First-principles data

* CdSnO3 (C2/m), N substituting for O (next to 3 Cd and 1 Sn), 5.56% N: DFT (PBEsol) lattice constant a 11.98 Å, lattice constant b 3.251 Å, unit-cell edge length c 7.410 Å, avg. dopant–NN distance (4 neighbors) 2.186 Å, change in average atomic volume 0.681 %
* AlInAsP (#156): DFT (r2SCAN) lattice constant a 4.085 Å, unit-cell edge length c 6.713 Å, mass density 4.240 g/cm3, average distance from each atom to its closest neighbor 2.438 Å, smallest interatomic separation 2.367 Å
* MoWSe2Te2 (#187), Sb replacing Mo, 1 out of 4: rev-vdW-DF2 lattice constant a 3.385 Å, unit-cell edge length c 14.25 Å, avg. dopant–NN distance (6 neighbors) 2.954 Å, change in average atomic volume 4.895 %
* Mo2SSe3 (P3m1), Sb substituting for S (site 2 of 2), 1 in 6: PBE+D3(BJ) lattice constant a 3.258 Å, unit-cell edge length c 25.16 Å, avg. dopant–NN distance (3 neighbors) 2.727 Å, change in average atomic volume 1.016 %
* rhombohedral graphite (carbon) (#166): rev-vdW-DF2 lattice constant a 2.466 Å, unit-cell edge length c 9.981 Å; vs measured: a = 2.46, c = 10.1 Å (graphite, rhombohedral (β))
* TiZrHf2S8 (#10): r2SCAN+D3(BJ) lattice constant a 8.499 Å, lattice constant b 3.591 Å, unit-cell edge length c 8.537 Å, mass density 4.806 g/cm3, average distance from each atom to its closest neighbor 2.496 Å, ∠(a, c) of the conventional cell 93.60 degrees
* TiP2S6 (#43): DFT (r2SCAN) lattice constant a 7.901 Å, lattice constant b 11.25 Å, unit-cell edge length c 21.14 Å; vs measured: a = 7.44, b = 10.842, c = 21.535 Å (diffraction, on the paper's own axes)
* In3Al2PAs4 (R3m): DFT (PBE) lattice constant a 4.207 Å, unit-cell edge length c 51.78 Å, mass density 4.576 g/cm3, average distance from each atom to its closest neighbor 2.552 Å, smallest interatomic separation 2.472 Å
* Ca2P (R-3m), O substituting for P, under -1% of biaxial strain in the (0001) plane, 25% O: DFT (PBE) lattice constant a 4.122 Å, unit-cell edge length c 19.50 Å, avg. dopant–NN distance (6 neighbors) 2.586 Å, change in average atomic volume -5.231 %
* Ti3NbAl2C2 (P3m1), N substituting for C (next to 6 Ti), 1 in 8: DFT (PBE) lattice constant a 3.064 Å, unit-cell edge length c 13.80 Å, avg. dopant–NN distance (6 neighbors) 2.098 Å, change in average atomic volume -0.718 %
* WTeS (C2/m): PBE+D3(BJ) lattice constant a 26.99 Å, lattice constant b 3.322 Å, unit-cell edge length c 5.674 Å, ∠(a, c) of the conventional cell 96.60 degrees
* ordered PtS0.5Se1.5 (#6): r2SCAN+D3(BJ) lattice constant a 5.223 Å, lattice constant b 3.682 Å, unit-cell edge length c 6.378 Å, ∠(a, c) of the conventional cell 90.12 degrees
* ordered Ta0.5Nb0.5N (#174), O replacing N, 1 out of 18: DFT (PBEsol) lattice constant a 5.187 Å, unit-cell edge length c 5.802 Å, avg. dopant–NN distance (5 neighbors) 2.165 Å, change in average atomic volume 0.115 %
* ordered Hf0.5Zr0.5O2 (#65), Ga replacing Zr, doped with 25% gallium: DFT (PBE) lattice constant a 6.875 Å, lattice constant b 6.889 Å, unit-cell edge length c 3.223 Å, avg. dopant–NN distance (6 neighbors) 2.051 Å, change in average atomic volume -1.744 %
* ilmenite-type lithium niobate: DFT (PBE) lattice constant a 5.242 Å, unit-cell edge length c 14.43 Å; vs measured: a = 5.212, c = 14.356 Å (powder, Powder X-ray Rietveld refinement)
* ScAuGe (F-43m): DFT (PBE) lattice constant a 6.283 Å, mass density 8.425 g/cm3, average distance from each atom to its closest neighbor 2.720 Å, smallest interatomic separation 2.720 Å
* FeTaN2 (P-6m2): DFT (PBE) lattice constant a 2.942 Å, unit-cell edge length c 5.488 Å, mass density 10.69 g/cm3, average distance from each atom to its closest neighbor 2.173 Å, smallest interatomic separation 2.162 Å
* ordered MoTe0.5S1.5 (#8): PBE+D3(BJ) lattice constant a 25.89 Å, lattice constant b 3.232 Å, unit-cell edge length c 5.559 Å, mass density 6.066 g/cm3, average distance from each atom to its closest neighbor 2.450 Å, ∠(a, c) of the conventional cell 102.0 degrees
* MoNb2TiN4 (#187): DFT (r2SCAN) lattice constant a 2.893 Å, unit-cell edge length c 11.42 Å
* SnGe (R-3m): DFT (PBE) lattice constant a 4.395 Å, unit-cell edge length c 21.54 Å, mass density 5.291 g/cm3, average distance from each atom to its closest neighbor 2.595 Å, shortest distance between non-H atoms 2.498 Å
* TaWS4 (#187): rev-vdW-DF2 lattice constant a 3.243 Å, unit-cell edge length c 12.24 Å
* Hf2ZrS4Se2 (C2/m), As substituting for Se, 16.7% As: r2SCAN+D3(BJ) lattice constant a 13.42 Å, lattice constant b 3.666 Å, unit-cell edge length c 8.697 Å, avg. dopant–NN distance (3 neighbors) 2.661 Å, change in average atomic volume -1.453 %
* ZrHfSi2O8 (#119), Ge replacing Si (site 1 of 2), 1 out of 6: DFT (PBE) lattice constant a 6.678 Å, unit-cell edge length c 6.068 Å, avg. dopant–NN distance (4 neighbors) 1.746 Å, change in average atomic volume 1.349 %
* NiFeB2 (#26): DFT (PBE) lattice constant a 3.052 Å, lattice constant b 3.936 Å, unit-cell edge length c 5.261 Å, mass density 7.155 g/cm3, average distance from each atom to its closest neighbor 1.959 Å, smallest interatomic separation 1.833 Å
* ordered Sc0.5In0.5N (#59): DFT (PBEsol) lattice constant a 3.246 Å, lattice constant b 4.573 Å, unit-cell edge length c 6.409 Å, mass density 6.557 g/cm3, average distance from each atom to its closest neighbor 2.240 Å, In–neighbour distance averaged over the 6 closest atoms 2.313 Å
* In6As5Sb (#6), Cd replacing In (site 3 of 6), doped with 8.33% cadmium: DFT (PBE) lattice constant a 7.697 Å, lattice constant b 4.377 Å, unit-cell edge length c 10.90 Å, avg. dopant–NN distance (4 neighbors) 2.670 Å, change in average atomic volume -0.341 %
* ilmenite-type magnesium metagermanate, Ga replacing Mg, 1 out of 8: DFT (PBE) lattice constant a 5.043 Å, unit-cell edge length c 13.95 Å, avg. dopant–NN distance (6 neighbors) 2.108 Å, change in average atomic volume 1.470 %
* anatase TiO2 (I41/amd), Sb substituting for Ti, 10% Sb: DFT (r2SCAN) lattice constant a 3.816 Å, unit-cell edge length c 9.604 Å, avg. dopant–NN distance (6 neighbors) 1.972 Å, change in average atomic volume 1.734 %
* ordered Ge0.4Si0.6 (#8), Al replacing Si (site 4 of 6), 1 out of 18: DFT (PBEsol) lattice constant a 13.03 Å, lattice constant b 3.909 Å, unit-cell edge length c 9.603 Å, avg. dopant–NN distance (4 neighbors) 2.444 Å, change in average atomic volume 0.781 %
* CdMnS2 (R3m), In substituting for Mn, 14.3% In: DFT (PBEsol) lattice constant a 4.050 Å, unit-cell edge length c 19.48 Å, avg. dopant–NN distance (4 neighbors) 2.580 Å, change in average atomic volume 0.957 %
* Al5GaN6 (#156), C replacing N (site 5 of 6), doped with 5.56% carbon: DFT (PBE) lattice constant a 3.150 Å, unit-cell edge length c 15.26 Å, avg. dopant–NN distance (4 neighbors) 1.972 Å, change in average atomic volume 1.072 %
* Hf3As2S3 (#189), P replacing As, 1 out of 6: DFT (PBE) lattice constant a 7.161 Å, unit-cell edge length c 3.671 Å, avg. dopant–NN distance (6 neighbors) 2.816 Å, change in average atomic volume -0.967 %